Crystal, Space group, Case, Functional, Result, experiment
HgSO4, #112, -, the Bethe-Salpeter equation (on r²SCAN's bands), binding energy of the lowest singlet exciton by the Bethe-Salpeter equation 0.820 eV; height of the first bright exciton above the lowest singlet 0.000 meV; height of the lowest singlet exciton above the lowest triplet 447.2 meV, -
RuY3, #62, -, r²SCAN, root-mean-square Fermi velocity 2.34 10⁵ m/s, -
PaNa3Te4, #65, -, r²SCAN+rVV10, volume 31 Å³/atom, -
VSbO4, I41/amd, -, HSE, calculated least direct gap 2.30 eV, -
AlCuGe2As4, #82, -, "a calculation of effective masses (r²SCAN on HSE06's structure, without spin-orbit coupling)", distance from the holes' edge to the other spin's 0.00 eV; mean mass of the heavier carrier in r2SCAN 0.36 mₑ, -
PdZn2O3, #131, temperature: 300, "Boltzmann equation in PET-MAD, on a structure that the potential relaxed and DFT didn't", share of the lattice thermal conductivity that is tunnelling between modes at 300 K by the Boltzmann equation in a learned potential 1 %; share of the heat-carrying phonons' scattering that is by four-phonon collisions at 300 K by the Boltzmann equation in a learned potential 11 %; free path beyond which half of the heat is carried at 300 K by the Boltzmann equation in a learned potential 49.2 nm, -
AsSBr, #40, -, HSE06+D3, calculated least direct gap 2.78 eV; density 3.57 g/cm³; energy above competing phases 68 meV/atom, -
MoLi4O5, #2, compare: structure, DFT-LDA, volume in LDA 8.31 Å³ per atom; formation energy in LDA -2.415 eV per atom, volume 8.91 Å³/atom (diffraction)
SnSe, Ama2, -, "r²SCAN, averaged at 300 K", mean hole mass 0.30 mₑ, "SnSe (orthorhombic, Pnma): hole mass 0.15 m_e (density-of-states)"
Ag2YLu, #225, -, anisotropic Eliashberg theory in PBEsol, superconducting temperature by anisotropic Eliashberg theory 0.0 K, -
Ir3Y5, #193, -, r²SCAN+rVV10, highest plasma frequency 2.34 eV; ratio of the highest to the middle plasma frequency 1.2, -
Ga12PtY4, #229, -, r²SCAN, magnetic moment 0.0 μB/atom, -
UPtO4, #12, -, HSE, calculated least direct gap 2.13 eV, -
MnTe, F-43m, -, HSE, calculated band gap 2.8 eV, "MnTe (zincblende, F-43m): band gap 3.2 eV (film, metastable, MBE-grown)"
AlBe3Cu4, #229, -, r²SCAN, formation energy -0.1 eV/atom, -
Zn2AuRb, #166, -, GGA-PBEsol, resistivity at 300 K 16 μΩ cm, -